MACE-MPA-0 (machine-learned potential) predicts that cubic intermetallic CoAg3 (space group Pm-3m) has a bulk modulus of 100 GPa. DFT-PBEsol predicts that tetragonal Si3CGe2(100) (space group I-4m2) (7.2 Å film) has a density of electronic states g(E) within roughly 0.2 eV on either side of the Fermi level of 0.245 states/eV per atom. DFT-PBE gives Lu_Sc in hexagonal intermetallic ScCd3 (space group P63/mmc) (1 in 6) a substitutional energy of 0.02 eV. DFT (r2SCAN) predicts that orthorhombic intermetallic PdSn4 (space group Ccce) (remark: doubtful: it includes the strain energy of another functional's geometry) has a ΔE_f of -0.15 eV atom⁻¹. When PdSn4 (Ccce) is measured, the formation enthalpy is -135 kJ/mol. SevenNet-l3i5 (machine-learned potential) gives the (100) surface of tetragonal Nd2CuO4 (neodymium cuprate) (space group I4/mmm) (3.9 Å film) a surface energy γ of 0.96 J/m². DFT (r2SCAN) gives a sheet of MoW3Se6Te2 a mean nearest-neighbour distance of 2.564 Å, an out-of-plane distance between the outermost atoms of 3.534 Å, an a-axis lattice constant of 6.752 Å, a cell length b of 11.68 Å, a mean separation ⟨d⟩ between tungsten and its 6 closest neighbors of 2.580 Å and a mean separation ⟨d⟩ between molybdenum and its 6 closest neighbors of 2.597 Å. DFT-PBE gives orthorhombic ordered Ge0.125Si0.875(010) (space group Cmm2) (9.5 Å film, hydrogen-capped) a conduction band minimum below the vacuum level of 3.85 eV. DFT (LDA) gives monoclinic AlGa2P2As(010) (space group Cm) (7.8 Å film) an ionization energy of 5.45 eV.